r2SCAN run on tetragonal ZnPd7Ba2P3 (space group I-4m2) finished: mean atomic volume = 18.6 Å³/atom
r2SCAN run on orthorhombic Ca4N2S (space group Pnma) finished: mean atomic volume = 18.6 Å³/atom
B3LYP run on YGa3Al8P12 (space group P1) finished: mean atomic volume = 21.9 Å³/atom
r2SCAN run on tetragonal Sn2Sr3O7 (space group I4/mmm) finished: mean atomic volume = 14.2 Å³/atom [measured: Sn2Sr3O7 (Cmcm): volume 14.12 Å³/atom (diffraction)]
r2SCAN+rVV10 run on trigonal WN18 (space group P-3) finished: mean atomic volume = 14.2 Å³/atom
r2SCAN run on monoclinic AcAs5 (space group P21/m) finished: mean atomic volume = 25.7 Å³/atom
r2SCAN run on orthorhombic Rh6VTi5 (space group Immm) finished: mean atomic volume = 14.6 Å³/atom
r2SCAN+rVV10 run on Zn2Sn2SbAs3 (space group C2) finished: mean atomic volume = 26.4 Å³/atom
HSE06 run on Sr(NO3)2 (space group Pa-3) finished: mean atomic volume = 13.4 Å³/atom [measured: volume 13.23 Å³/atom (diffraction)]
r2SCAN+U run on triclinic Cu23Lu24GeO72 (space group P-1) finished: mean atomic volume = 10.8 Å³/atom
r2SCAN run on orthorhombic ScZnAg2F7 (space group Imm2) finished: mean atomic volume = 14.0 Å³/atom
r2SCAN+rVV10 run on tetragonal HfK4Se4 (space group P42/nmc) finished: mean atomic volume = 34.0 Å³/atom
r2SCAN+U run on YMg7Ni16O32 (space group I-42m) finished: mean atomic volume = 10.2 Å³/atom
r2SCAN+rVV10 run on orthorhombic RbCN3H4 (space group Pnma) finished: mean atomic volume = 9.9 Å³/atom [measured: volume 10.13 Å³/atom (10 K, diffraction)]
r2SCAN+rVV10 run on triclinic SnCsTeSe2 (space group P-1) finished: mean atomic volume = 36.0 Å³/atom
r2SCAN+rVV10 run on cubic InZnFe6N2 (space group Fm-3m) finished: mean atomic volume = 11.2 Å³/atom